diamond cubic Sn
functional: MACE-MPA-0 (machine-learned potential)
atomic volume: 36 Å3/atom
measured: volume 34.19 Å³/atom (diffraction)

Rh2CoNiAl4 in No. 123
functional: GGA-PBEsol
atomic volume: 12 Å3/atom

Ca6CoPdTi2O12 in R32
functional: SevenNet-l3i5 (machine-learned potential)
atomic volume: 13 Å3/atom

ZrPtSe4 in No. 10, under 8 GPa
functional: r2SCAN+D3(BJ)
atomic volume: 20 Å3/atom

VTa2NbN4 in No. 156, under 4.5 GPa
functional: PET-OMAD-S (machine-learned potential)
atomic volume: 12 Å3/atom

TiAlNb5Ru7 in Amm2, +2% uniaxial strain along [010]
functional: GGA-PBE
atomic volume: 16 Å3/atom

NaNbSe2 in P63/mmc, -2.4% biaxial strain in the (0001) plane
functional: GGA-PBEsol
atomic volume: 19 Å3/atom
measured: unstrained NaNbSe2 (P63/mmc): volume 20.10 Å³/atom (diffraction)

ordered Cd0.5Zn0.5O in No. 156
functional: PET-OMat-S+D3(BJ) (machine-learned potential)
atomic volume: 14 Å3/atom

K3Na3NiO4 in No. 186
functional: PBE+U
atomic volume: 17 Å3/atom

C15 LaNi2 in Fd-3m, -4.5% biaxial strain in the (001) plane
functional: GGA-PBEsol
atomic volume: 15 Å3/atom
measured: unstrained LaNi2 (Fd-3m): volume 15.86 Å³/atom (diffraction)

Ga4TeSe2S in No. 156, biaxially strained by +3% in the (0001) plane
functional: PET-MAD-S 1.6+D3(BJ) (machine-learned potential)
atomic volume: 26 Å3/atom

In5ScN6 in No. 157
functional: DFT-LDA
atomic volume: 15 Å3/atom

NaGa2 in No. 139
functional: r²SCAN
atomic volume: 20 Å3/atom

InGaZnO4 in No. 160, biaxially strained by +0.75% in the (0001) plane
functional: PET-OMAD-S+D3(BJ) (machine-learned potential)
atomic volume: 12 Å3/atom

Cu, uniaxial strain ε = +2.4% along [111]
functional: GGA-PBEsol
atomic volume: 11 Å3/atom
measured: unstrained Cu (Fm-3m): volume 11.83 Å³/atom (diffraction)

HfWCSi in R3m, -1.6% biaxial strain in the (0001) plane
functional: PET-MAD-S 1.6 (machine-learned potential)
atomic volume: 14 Å3/atom

Ni6Si2Ge in P-6, at 20 GPa
functional: SevenNet-l3i5 (machine-learned potential)
atomic volume: 10 Å3/atom

layered hexagonal AlN
functional: rSCAN
atomic volume: 10 Å3/atom
measured: AlN (P63mc): volume 10.43 Å³/atom (diffraction)

rock-salt TaC in No. 225
functional: DFT-LDA
atomic volume: 11 Å3/atom
measured: volume 11.04 Å³/atom (diffraction)

Mg2ZnO3 in No. 164, biaxially strained by +0.75% in the (0001) plane
functional: rigid-ion Morse (force field)
atomic volume: 9 Å3/atom

2H-Ag
functional: EAM (force field)
atomic volume: 17 Å3/atom
measured: volume 17.81 Å³/atom (diffraction)

RuCo2NiSi8 in No. 8
functional: GGA-PBEsol
atomic volume: 13 Å3/atom

WNbSi4 in Cmme
functional: GGA-PBEsol
atomic volume: 14 Å3/atom

LiIO3 in P63
functional: MACE-MPA-0 (machine-learned potential)
atomic volume: 14 Å3/atom
measured: volume 13.44 Å³/atom (diffraction)

TaNb3AsP3 in No. 8, biaxially strained by +2% in the (001) plane
functional: GGA-PBEsol
atomic volume: 16 Å3/atom

Cd4HgZnSe6 in Cm, at 4 GPa
functional: GGA-PBE
atomic volume: 27 Å3/atom

PtCo3Si4 in No. 6
functional: PET-OMat-S (machine-learned potential)
atomic volume: 13 Å3/atom

HfNb3N4 in No. 44, biaxially strained by +2% in the (100) plane
functional: GGA-PBEsol
atomic volume: 11 Å3/atom

MoRu in P4/mmm
functional: PET-OMAD-S (machine-learned potential)
atomic volume: 14 Å3/atom

Ba2LaTaO6 in No. 148
functional: GGA-PBE
atomic volume: 17 Å3/atom

CePdSn in No. 216
functional: r²SCAN
atomic volume: 25 Å3/atom
measured: CePdSn (Pnma): volume 23.61 Å³/atom (diffraction)

TaRu2Ag in No. 225
functional: GGA-PBEsol
atomic volume: 15 Å3/atom